CuGePTe (space group R3m) was studied in HSE06, where its density of states within about 0.2 eV of the Fermi level equals 0.209 states/eV per atom and its mean Fermi velocity equals 4.428 10⁵ m/s.
Within PBEsol, Co4 Nb2 W3 (space group P3̄m1) (remark: doubtful: this method may have relaxed the cell to another structure than the given one) is found to have a net magnetic moment of 0.23 μB/atom.
N4 Sc3 V1 (space group Cmmm) was studied in r2SCAN, where its density of states within about 0.2 eV of the Fermi level equals 0.258 states/eV per atom and its spin polarisation near the Fermi level equals 63.19 %.
F1 La1 Se1 (space group P6̄m2) was studied in r2SCAN, where its mean electron effective mass equals 0.39 m_e.
Within r2SCAN, Cd1 Mg1 O3 Zn1 (space group P3m1) (uniaxial [11̄00] strain of -0.75%) is found to have a theoretical band gap of 0.98 eV.
tetragonal SrMoO₄ ((100) plane strained biaxially by +4.5%) was studied in PBEsol, where its theoretical band gap equals 3.67 eV.
Within PET-OMat-S (machine-learned potential), Nb1 Ru1 Si1 (space group P6̄m2) ((101̄0) plane strained biaxially by +1%) is found to have a lowest optical phonon at the zone centre (negative if imaginary) of 118.6 cm⁻¹.
GaAl2P2N (space group Imm2) was studied in LDA, where its mean electron effective mass equals 0.23 m_e.
Al1 Au1 Ca1 Sr1 (space group Amm2) (lattice parameters set to SrCaAuZn values) was studied in r²SCAN+SOC, where its density of states within about 0.2 eV of the Fermi level equals 0.744 states/eV per atom and its mean Fermi velocity equals 4.182 10⁵ m/s.
C3 Si1 Ta1 Ti1 (space group P3m1) was studied in LDA (VWN), where its density of states within about 0.2 eV of the Fermi level equals 0.370 states/eV per atom.
Within r²SCAN+D3(BJ), Al1 Ga1 Na2 S4 (space group I4̄) is found to have a theoretical band gap of 3.84 eV.
Within HSE06, Al1 Ge1 Ni1 (space group F4̄3m) (under an applied pressure of 4 GPa) is found to have a volume of 14.1 Å³/atom.
Within AM05, Cl6 Cs1 In2 Rb1 (space group Cm) (remark: doubtful: it includes the strain energy of another functional's geometry) is found to have a formation energy of -1.41 eV/atom.
B6 Nb2 W1 (space group R3̄m) was studied in PBEsol, where its volume equals 8.9 Å³/atom.
Within LDA, Cu1 O1 Sc3 (space group Pm3̄m) is found to have a volume of 15.2 Å³/atom.
Hg3 Pb1 Te4 (space group P4̄3m) was studied in SG4 (remark: without LO-TO splitting), where its highest zone-center phonon frequency equals 121 cm-1.
Within optB88-vdW, NbW2S4Te2 (space group Cm) is found to have a formation energy of -0.78 eV/atom.
InGa3N2As2 (space group P3m1) was studied in PBEsol (remark: without LO-TO splitting), where its highest zone-center phonon frequency equals 597 cm-1.
In experiments on Cu1 Mg2 (Fddd), the volume is 18.22 Å³/atom (diffraction). Within AM05, Cu1 Mg2 (space group P6₃/mmc) is found to have a volume of 17.4 Å³/atom.
Experiment gives unstrained Al (Fm-3m) a band gap of 0 eV (a metal, no gap). Al (applied [001]–[110] shear of +3.38%) was studied in r2SCAN, where its theoretical band gap equals 0.00 eV.
Within r2SCAN, Hg1 Mg2 Te5 Zn2 (space group R3m) (applied [0001]–[112̄0] shear of +6.75%) is found to have an energy relative to the unstrained cell of 6.243 meV/atom and a shear stress of 0.925 GPa.
Within WC, Mg1 S6 Zn5 (space group C2/m) (remark: doubtful: it includes the strain energy of another functional's geometry) is found to have a formation energy of -0.71 eV/atom.
When Al1 N1 (P63mc) at ambient pressure is measured, the volume is 10.43 Å³/atom (diffraction). Al1 N1 (space group R3m) (under an applied pressure of 5 GPa) was studied in r2SCAN, where its volume equals 10.2 Å³/atom.
Cu1 K1 O2 Rb4 Se1 (space group P4/mmm) was studied in HSE06, where its volume equals 31.0 Å³/atom.
Within HSE06, Cs2 H2 S1 Se1 (space group Pm) is found to have a lattice constant a of 4.973 Å, a lattice constant b of 5.543 Å, a lattice constant c of 7.455 Å, a density of 3.118 g/cm³, a mean distance to the nearest neighbour of 2.042 Å and a mean distance from Se to its nearest neighbour of 1.468 Å.
Within PET-OMat-S+D3(BJ) (machine-learned potential), Al4Sb3As (space group P-43m) is found to have a longitudinal speed of sound in a polycrystal of 4.879 km/s, a transverse speed of sound in a polycrystal of 2.703 km/s and an elastic Debye temperature of 297.2 K.
Within PET-OMat-S (machine-learned potential), Au1 La2 Sc1 (space group P4mm) is found to have a bulk modulus of 38 GPa.
Within PBEsol, As3 Bi2 Ga3 In2 (space group R3m) is found to have a volume of 28.4 Å³/atom.
cubic perovskite SrSiO₃ (under an applied pressure of 5 GPa) was studied in HSE06, where its theoretical smallest direct gap equals 5.787 eV.
Al1 Ba1 Ga1 Se4 (space group Ama2) (uniaxial [001] strain of +1.5%) was studied in r2SCAN, where its static dielectric constant equals 8.7.
In the lab, C1 Cl2 Lu2 (3-layer polytype, R-3m) at ambient pressure shows a = 3.602, c = 27.16 Å (X-ray diffraction). Within r²SCAN+D3(BJ), C1 Cl2 Lu2 (space group R3̄m) (under an applied pressure of 1.5 GPa) is found to have a lattice constant a of 3.559 Å, a lattice constant c of 26.51 Å, a density of 7.414 g/cm³, a mean distance to the nearest neighbour of 2.525 Å, a shortest distance from C to its first shell of neighbours of 2.425 Å and a longest distance from C to its first shell of neighbours of 2.425 Å.
CaIrGa3 (space group I4mm) was studied in SG4, where its density of states within about 0.2 eV of the Fermi level equals 0.480 states/eV per atom.